C10H4S4 (C2221): calculated and measured properties

Volume: calculated: r2SCAN+rVV10 12.94 Å³/atom | expt.: 13.57 Å³/atom (293 K, diffraction)